Simulation summary

Formula, Symmetry, Case, Theory, Remark, Result, measured
CdCoSnSe4, I-4, -, DFT-PBEsol, not the ground state, mean atomic volume 26.0 Å³ per atom, -
Rb2TeI6, Fm-3m, on the lattice of Cs2TeI6, AM05, -, calculated bandgap energy 1.15 eV, unstrained Rb2TeI6 (P4/mnc): optical gap 1.43 eV (optical)